Computed values

Within rVV10, an atomically thin sheet of MoTe2 in P-6m2 (2 layers) is found to have an E_vac − E_CBM of 3.99 eV. In experiments on MoTe2 (P63/mmc), the electron affinity is 4.14 eV (film, 5.6 nm, UPS valence edge combined with the Tauc gap).
The (001) surface of Ta8Au in I4/mmm (5.1 Å film) was studied in DFT-r2SCAN, where its specific surface energy equals 2.92 J m⁻².
Within HSEsol, an Al_Rh center in L12 Rh3Nb (8.33% Al) is found to have a density of states within about 0.4 eV of the Fermi energy of 0.322 states/eV per atom.
An atomically thin sheet of AlGaSe3 in C2/m (2 layers) was studied in PBEsol+D3(BJ), where its E_vac − E_CBM equals 4.47 eV.
Within DFT-PBEsol, AlAg4Mg3 in I4/mmm is found to have a ΔH_f of -0.24 eV atom⁻¹.
The (10-11) surface of Ir4Rh in R-3m (4.7 Å film) was studied in DFT-HSE06, where its density of states within about 0.2 eV of the Fermi energy equals 0.860 states/eV per atom.
Within optB88-vdW, SnWS2Te2 in Cm (remark: doubtful: it includes the strain energy of another functional's geometry) is found to have a ΔH_f of -0.15 eV atom⁻¹.
Within SevenNet-0 (machine-learned potential), a V_Mo^0 center in Mo3Ti3Ge2Si in P31m (27-atom cell, from the pure elements) is found to have a ΔE_f of 1.19 eV.
Within optB86b-vdW, the (001) WV2Si6 surface in C222 (19.1 Å film) is found to have a density of states within about 0.2 eV of the Fermi energy of 0.659 states/eV per atom.
the (11-20) Al2CuNi2 surface in P3m1 (5.9 Å film) was studied in DFT-HSE06, where its E_vac − E_F equals 4.53 eV.
the (11-20) CoTiSi4 surface in R-3m (3.6 Å film) was studied in SCAN+rVV10 (remark: doubtful: it includes the strain energy of another functional's geometry), where its specific surface energy equals 1.86 J m⁻².
Within DFT-r2SCAN, an As_O center (6-fold site) in Cd2CaCs2O4 in C2/m (1 in 12) is found to have a net spin magnetic moment per cell of 1 μ_B and a highest spin moment of any atom of 0.438 μ_B.
Cl substituting for O (site 3 of 4) in LiSb3O8 in P21/c (3.12% Cl) was studied in DFT-HSE06, where its computed largest eigenvalue gap in the neighborhood of the Fermi level equals 2.429 eV and its computed energy gap between occupied and unoccupied states equals 0.000 eV.
Within rev-vdW-DF2+U, MoY3O6 in R-3 is found to have a highest spin moment of any atom of 2.576 μ_B.
A Pb_Ga center in GaCr4W in F-43m (1 in 4) was studied in DFT-PBEsol, where its ΔE_sub equals 2.24 eV.
Within DFT-HSE06, a Zr_La center (4-fold site) in Rh2La3 in R-3 (1 in 18) is found to have a density of states within about 0.4 eV of the Fermi energy of 0.656 states/eV per atom.
Within MS-PBEl, the (11-20) Hf3C2 surface in R-3m (9.8 Å film) is found to have a density of states within about 0.2 eV of the Fermi energy of 0.624 states/eV per atom.
A Ba_La center in RuLaSi2 in P2_1/m (1 in 8) was studied in DFT-PBEsol, where its density of states within about 0.4 eV of the Fermi energy equals 0.440 states/eV per atom.
A V_Rb^0 center in Na2K3RbAs2 in P3m1 (32-atom cell, from the pure elements) was studied in DFT-PBEsol, where its ΔE_f equals 0.96 eV.
Within HSEsol, the (100) InCoTi2 surface in C2/m (6.2 Å film) is found to have an E_vac − E_F of 3.16 eV.
Within r²SCAN+rVV10, Sn2Al3CoZr3 in P-62m (remark: doubtful: it includes the strain energy of another functional's geometry) is found to have a ΔH_f of -0.53 eV atom⁻¹.
Within BLYP, KNaMoO2F4 in P4/nmm (remark: doubtful: it includes the strain energy of another functional's geometry) is found to have a ΔH_f of -2.61 eV atom⁻¹.
A Sn_Bi center (12-fold site) in Bi5GaBa2 in I4mm (1 in 20) was studied in DFT-PBEsol (remark: doubtful), where its density of states within about 0.4 eV of the Fermi energy equals 0.476 states/eV per atom.
the (11-20) TlLaSSe surface in R3m (8.6 Å film) was studied in DFT-HSE06, where its mean nearest-neighbour (NN) spacing equals 2.852 Å, its vertical distance between the film's topmost and bottommost nuclei equals 6.443 Å and its shortest interatomic distance d_min equals 2.709 Å.
Au3AgIn4As8 in P-1 was studied in PET-MAD-S 1.6 (machine-learned potential) (remark: doubtful: it relaxed to a cell whose proportions differ from the given one's by over 8%), where its bulk modulus B_0 equals 46 GPa.
Within DFT-r2SCAN, a (010) thin film of TaFeSr2O6 (about 11 Å thick, with S for the outermost O) is found to have a net spin moment of 0.50 μ_B/atom.
Ge substituting for In in Zr5InPb3 in P63/mcm (1 in 4) was studied in DFT-r2SCAN, where its ΔE_sub equals -1.39 eV.
Within DFT-r2SCAN, the (100) GaSb surface in I-4m2 (8.2 Å film) is found to have a density of states within about 0.2 eV of the Fermi energy of 0.377 states/eV per atom.
the (010) Sc3AsTe3 surface in P2_1/m (3.9 Å film) was studied in MS-PBEl, where its E_vac − E_CBM equals 4.15 eV.
triclinic IrTe2 was studied in HISS, where its density of states within about 0.4 eV of the Fermi energy equals 0.286 states/eV per atom.
The (001) surface of Pd3Ag2Sn in P2/m (20.8 Å film) was studied in DFT-PBEsol, where its computed energy gap equals 0.00 eV.
A Cd_Na center (site 1 of 2) in YAcNa2Se4 in P2/m (1 in 8) was studied in DFT-HSE06, where its ΔE_sub equals 2.66 eV.